First-principles data

* germanium disulfide [P4_12_12]: SevenNet-0 (machine-learned potential) volume 25 Å³ per atom [measured: GeS2 (I-42d): volume = 22.88 Å³/atom (diffraction)]
* BiLaO2Br2 [P4mm]: r2SCAN hole mass (harmonic mean over directions) 1.369 m_e
* wolframite-type InVO4 [P2/c]: WC calculated smallest direct gap 1.670 eV
* Al3Fe4 [I4/mmm], +3% uniaxial strain along [001]: PBEsol lowest optical phonon at the zone centre (negative if imaginary) 123.0 cm⁻¹
* KLiO [P4/nmm]: PBEsol volume 13 Å³ per atom
* CrAs2 [C2/m], +3% uniaxial strain along [001]: r2SCAN density of states within about 0.2 eV of the Fermi level 0.297 states/eV per atom, energy relative to the unstrained cell 8.939 meV/atom, uniaxial stress, positive in tension 6.479 GPa
* As4SeS3Cl4 [Cm]: r2SCAN+D3(BJ) mean electron effective mass 0.52 electron masses
* Ag2CdSnS4 [I-42m]: LDA lowest optical phonon at the zone centre (negative if imaginary) 36.80 cm⁻¹